[LDA] spinel CoCr2O4 (space group Fd-3m): maximum spin magnetic moment on a single atom = 2.267 μ_B
[HSE] vanadyl molybdate (space group P4/n, tetragonal), +2.4% biaxial (001) strain at constant perpendicular cell length: maximum spin magnetic moment on a single atom = 1.009 μ_B [experiment: unstrained VMoO5 (P4/n): ordered moment 0.41 μB (for V, 2 K, neutron powder diffraction)]
[GGA-PBE] Fe4Ca2Sr2Ge3 (space group Cmcm, orthorhombic): maximum spin magnetic moment on a single atom = 2.130 μ_B
[GGA-PBE] NiAs-type manganese selenide, +3% biaxial (0001) strain at constant perpendicular cell length: maximum spin magnetic moment on a single atom = 4.023 μ_B, strain-induced change in total energy = 12.75 meV atom⁻¹, avg. in-plane stress (+ = tension) = 3.845 GPa
[r²SCAN] FeZnAgF6 (space group P321, trigonal): maximum spin magnetic moment on a single atom = 4.270 μ_B
[PBE+U] SnCo7O12 (space group R-3, rhombohedral): maximum spin magnetic moment on a single atom = 1.850 μ_B
[r²SCAN] MnCuCs2F6 (space group R3m, rhombohedral): maximum spin magnetic moment on a single atom = 4.600 μ_B
[rev-vdW-DF2] Co6ZrNiGe5 (space group P-6m2): maximum spin magnetic moment on a single atom = 0.124 μ_B